Calculated properties

Compound & Symmetry & System & observed & Method & Remark & Result \\
\hline
IrEuGe$_3$ & I4mm & - & saturation moment per atom = 1.4 μB (single crystal, in a saturating field, high-field magnetization) & DFT-r2SCAN & in its own antiferromagnetic order & net magnetic moment μ 0.00 μ_B/atom \\
CsCl-type AlPd & - & - & - & PBE+D3 & - & volume 14.0 A^3/atom \\
TbPO4 & I41/amd & - & volume = 12.18 Å³/atom (diffraction) & B3LYP & - & volume 12.4 A^3/atom \\
trigonal SrGe$_2$ & - & - & volume = 25.11 Å³/atom (diffraction) & r2SCAN+D4 & - & volume 25.1 A^3/atom \\
bixbyite In$_2$O$_3$ & Ia$\bar{3}$ & - & band gap = 2.95 eV (ceramic, diffuse reflectance) & r2SCAN+D4 & - & calculated minimum direct energy gap 1.69 eV \\
Ni & Fm-3m & - & cohesive energy = 4.47 eV per atom (heat of sublimation) & DFT-r2SCAN & - & E$_{coh}$ 4.63 eV atom⁻¹ \\
CaV2O6 & C2/m & - & - & MS2 & - & volume 14.6 A^3/atom \\
NiO & Fm$\bar{3}$m & - & bulk modulus = 196 GPa (NaCl type) & r2SCAN+rVV10 & - & K$_0$ 224 GPa \\
3C-GaP & - & - & longitudinal speed of sound = 6.32 km/s (298 K), transverse speed of sound = 3.75 km/s, Debye temperature = 456 K (zincblende) & OFR2 & - & longitudinal velocity of sound 6.25 km/s; transverse sound velocity 3.62 km/s; Debye temperature 436 K \\
SnMnCo$_2$ & Fm$\bar{3}$m & - & saturation moment per atom = 1.24 μB (low temperature compared to Tc, SQUID magnetometry) & HSE06+D3 & in its own antiferromagnetic order & net magnetic moment μ 0.00 μ_B/atom \\
wurtzite ZnO & - & - & band gap = 3.37 eV (wurtzite) & optB88-vdW & - & calculated minimum direct energy gap 0.82 eV \\
cubic double perovskite WMgBa$_2$O$_6$ & - & based on the r2SCAN crystal structure & - & G0W0 and the Bethe-Salpeter equation, for the lowest exciton, which may be dark or indirect & - & calculated optical band gap energy 3.74 eV \\
cubic TiSrO$_3$ & - & - & a = 3.91 Å (single crystal, 298 K, (110)-oriented substrate, X-ray diffraction) & r2SCAN+rVV10 & - & cell parameter a 3.897 Å \\
Pb3O4 & P42/mbc & on the r2SCAN structure & - & r2SCAN0 & - & calculated minimum direct energy gap 3.08 eV \\
AsSeI & P21/c & - & volume = 30.09 Å³/atom (diffraction) & DFT-PBE & - & volume 34.9 A^3/atom \\
seligmannite CuPbAsS$_3$ & - & - & a = 7.634, b = 8.076, c = 8.737 Å (diffraction, on the paper's own axes) & r2SCAN-L & - & cell parameter a 7.632 Å; lattice parameter b 8.150 Å; c-axis lattice parameter 8.960 Å \\
Th$_3$N$_4$ & R$\bar{3}$m & - & formation enthalpy = -1315 kJ/mol, or -1.947 eV/atom (298 K) & revPBE & - & formation energy per atom -1.45 eV atom⁻¹ \\
brownmillerite Fe$_2$Ca$_2$O$_5$ & - & - & - & vdW-DF2 & - & C$_{33}$ 180 GPa; C$_{44}$ 56.7 GPa; C$_{66}$ 54.0 GPa \\
monoclinic CrSrO$_4$ & - & - & volume = 14.26 Å³/atom (diffraction) & r2SCAN+D3 & - & volume 14.1 A^3/atom \\
cubic RuSe$_2$ & - & - & volume = 17.41 Å³/atom (diffraction) & revPBE & - & volume 18.2 A^3/atom \\
NaH$_3$Se$_2$O$_6$ & P2$_1$/c & based on the r2SCAN crystal structure & optical gap = 4.9 eV (single crystal, 298 K, approximate value, optical absorption edge) & evGW0 & - & calculated bandgap energy 7.69 eV \\
rock salt RbF & Fm$\bar{3}$m & - & band gap = 10.3 eV & MS2 & - & calculated minimum direct energy gap 6.10 eV \\
Ga$_5$Ba$_4$LiSe$_{12}$ & P$\bar{4}$2$_1$c & - & - & DFT-HSE06 & - & calculated minimum direct energy gap 2.86 eV \\
Sn$_2$Ir & Fm$\bar{3}$m & - & a = 6.34 Å (cF12) & vdW-DF-cx & - & cell parameter a 6.360 Å \\